[GGA-PBEsol] NaWO3 (Pm-3m): volume = 11.7 Å³/atom; vs experimental value: volume 11.41 Å³/atom (diffraction)
[optB88-vdW] C40 tungsten silicide: volume = 13.8 Å³/atom; vs experimental value: WSi2 (I4/mmm): volume 13.48 Å³/atom (diffraction)
[PET-OMat-S (machine-learned potential)] Hf3Zr2S10, sheet, +1.5% uniaxial strain along a shortest lattice vector: energy relative to the unstrained cell = 1.879 meV/atom, uniaxial stress, positive in tension = 1.016 N/m
[GLLB-SC] GeTe (P63/mmc): hole mass (harmonic mean over directions) = 0.088 m_e; vs experimental value: GeTe (R3m): hole mass 0.3 m_e (2e+20 carriers per cm³, density-of-states)
[GGA-PBEsol] Fe3MnPtNi (P4mm) (remark: doubtful): volume = 11.6 Å³/atom
[GGA-PBE] ZrTa2Ni3Si6 (Immm, orthorhombic): lattice constant a = 5.110 Å, lattice constant b = 7.576 Å, lattice constant c = 17.01 Å
[AM05] NaGaOTe (R3m, rhombohedral), at 2 GPa (remark: doubtful): mean Fermi velocity = 4.567 10⁵ m/s
[HSE] Y5InN6 (P2/m, monoclinic): computed smallest direct gap = 1.638 eV
[PBEsol+D3(BJ)] rock-salt InSb (Fm-3m): volume = 26.2 Å³/atom; vs experimental value: InSb (F-43m): volume 34.12 Å³/atom (diffraction)
[GGA-PBEsol] InGa2AlSb4 (R3m, rhombohedral): lowest optical phonon at the zone centre (negative if imaginary) = 29.70 cm⁻¹
[GGA-PBE] InGa3O6 (R3): computed smallest direct gap = 1.974 eV; vs experimental value: In0.5Ga1.5O3 (alloy, monoclinic beta-Ga2O3 type (dominant), C2/m): band gap 4.55 eV (film)
[GGA-PBEsol] HgPbTe2 (P4/mmm): elastic constant C13 = 21.77 GPa, elastic constant C33 = 104.2 GPa, elastic constant C44 = 9.11 GPa, Poisson's ratio (Hill average) = 0.332, longitudinal speed of sound in a polycrystal = 2.821 km/s, transverse speed of sound in a polycrystal = 1.416 km/s
[GGA-PBE] Ga5P2As3 (I-4m2), -2.4% biaxial strain in the (001) plane: computed band gap = 1.10 eV; vs experimental value: unstrained GaAs0.6P0.4 (alloy, F-43m): band gap 1.91 eV (300 K)
[optB88-vdW] TiNb2S4Se2 (P-3m1, trigonal) (remark: doubtful: it includes the strain energy of another functional's geometry): formation energy = -1.19 eV/atom
[MACE-MPA-0 (machine-learned potential)] Ge2BiSb3Te8 (Pm, monoclinic), +6.75% shear strain between [100] and [010]: energy relative to the unstrained cell = 6.712 meV/atom, shear stress = 0.976 GPa
[r2SCAN+rVV10] silver gallium disulfide (Pmn2_1, orthorhombic) (remark: doubtful: it includes the strain energy of another functional's geometry): energy relative to the I-42d order = 109.8 meV/atom
[GGA-PBEsol] hafnium(III) nitride (Fm-3m, cubic), at 9 GPa (remark: without LO-TO splitting): highest zone-center phonon frequency = 532 cm-1
[rVV10] SnCdSeTe (R3m, rhombohedral) (remark: without LO-TO splitting): highest zone-center phonon frequency = 124 cm-1
[GGA-PBEsol] TaRu2Ag (Fm-3m), at 15 GPa: density of states within about 0.2 eV of the Fermi level = 1.213 states/eV per atom, mean Fermi velocity = 3.315 10⁵ m/s
[DFT-LDA] B1 zinc monoxide: computed smallest direct gap = 1.907 eV; vs experimental value: ZnO (P63mc): band gap 3.3 eV (298 K)
[PET-OMat-S (machine-learned potential)] MnCoPt3Ni3 (Pmm2, orthorhombic): formation energy = -0.16 eV/atom
[HSE06@PBE] MgCdS2 (R-3m, rhombohedral), -0.8% uniaxial strain along [11-20]: computed band gap = 2.30 eV
[DFT-LDA] InBAs2 (R3, rhombohedral): formation energy = 0.36 eV/atom
[mBJ] InGaTe2 (I222, orthorhombic): computed band gap = 0.36 eV